formula & symmetry & case & method & result & lab value \\
\hline
V5S8 & C2/m, #12 & compare: elements & RPBE & V_0 (RPBE) 17.74 A^3/atom; RPBE enthalpy of formation ΔH_f at 0 K -0.870 eV per atom; largest atomic magnetic moment calculated with the RPBE functional 1.69 μ_B & - \\
Li2Sr3B26 & Cmmm, #65 & compare: mixture & RPBE & V_0 (RPBE) 10.02 A^3/atom; RPBE enthalpy of formation ΔH_f at 0 K -0.327 eV per atom & - \\
La2N3H3 & C2/m & compare: mixture & RPBE & V_0 (RPBE) 15.24 A^3/atom; RPBE enthalpy of formation ΔH_f at 0 K -0.734 eV per atom & - \\
Pt5Ga3 & Cmmm, #65 & compare: mixture & RPBE & V_0 (RPBE) 15.60 A^3/atom; RPBE enthalpy of formation ΔH_f at 0 K -0.541 eV per atom & volume = 14.74 Å³/atom (diffraction) \\